Calculated properties

Compound, Space group, System, Theory, Result, experiment
Hf3Ga5, Pmmm, -, OFR2, DOS near EF (about ±0.2 eV) 0.457 states/eV per atom, -
LaGeTeO6, P312, -, MACE-MPA-0 (machine-learned potential), ΔHf -2.08 eV per atom, -
Co6N, P-31m, -, PBEsol, volume per atom 9.8 Å³ per atom, -
C14H16N2O6, P-1, pressure: 2 GPa, r²SCAN+D3(BJ), lowest zone-center optical phonon frequency (negative if imaginary) 64.58 1/cm, -
ordered RhSbSe0.25S0.75, R3, -1.5% equibiaxial strain in (0001), PBEsol, volume per atom 18.1 Å³ per atom, -
Mg4Zr4CuPd7, Cm, -, PBEsol, ΔHf -0.58 eV per atom, -
GeBi2Te4, I-4m2, -, optB88-vdW, volume per atom 35.3 Å³ per atom, GeBi2Te4 (R-3m): volume 29.61 Å³/atom (diffraction)
Ru2NiCu5, C2/m, -, r²SCAN, volume per atom 12.1 Å³ per atom, -